First-principles data

At the PBE+U level, Ni$_2$Mo$_3$O$_8$ (space group #186) shows an atomic volume of 11.3 Å3/atom. At the revPBE level, La3S4 (space group I-43d) shows an aggregate shear modulus of 20.2 GPa, an effective isotropic Young modulus Y of 55.0 GPa, a Poisson coefficient ν in the isotropic approximation of 0.362, an elastic stiffness coefficient c$_{11}$ of 88.3 GPa, an elastic stiffness coefficient c$_{12}$ of 55.5 GPa and an elastic stiffness coefficient c$_{13}$ of 55.5 GPa. According to RPBE, ulexite (NaCaB$_5$O$_6$(OH)$_6$·5H$_2$O) has a formation energy per atom of -1.52 eV atom⁻¹. When GdIr2 (Fd-3m) is measured, the volume is 17.93 Å³/atom (diffraction). According to PBE, cubic Laves phase GdIr$_2$ has an atomic volume of 18.4 Å3/atom. As measured, PbSe (Fm-3m) has a bulk modulus of 54 GPa (clausthalite). According to r²SCANh, clausthalite (PbSe) has a compression modulus of 53 GPa. When Ni3V2O8 (Cmce) is measured, a = 5.933, b = 11.385, c = 8.239 Å (diffraction, on the paper's own axes). At the r²SCAN+D3 level, Ni3V2O8 (space group Cmce) shows a lattice parameter along the a axis of 5.858 Å, a unit-cell parameter b of 11.338 Å and a cell length c of 8.168 Å. Experiment gives GeI2 (P-3m1) c = 6.79 Å (CdI2 type). According to HSE06, 1T-GeI$_2$ has a cell length c of 7.704 Å. When GaP (F-43m) is measured, the bulk modulus is 88.7 GPa. According to AM05, zinc-blende GaP (space group F-43m) has a compression modulus of 82 GPa. Experiment gives CuF2 (P21/c) an ordered moment of 0.75 μB (for Cu, at 1.9 K, by neutron diffraction, on a powder). At the AM05 level, monoclinic CuF$_2$ shows a spin magnetic moment of Cu of 0.56 Bohr magnetons. According to AM05, NaInSe$_2$ (space group #166) has a calculated direct gap E$_g$^dir of 1.24 eV. According to revTPSS, CdI2-type VCl2 (space group P-3m1) (remark: it relaxed far from the starting structure) has a spin magnetic moment of V of 2.32 Bohr magnetons. Measurements on RuS2 (Pa-3) find a = 5.6 Å (pyrite, 298 K, X-ray diffraction). At the r²SCAN+D3 level, pyrite-type RuS$_2$ (space group #205) shows a lattice parameter along the a axis of 5.608 Å.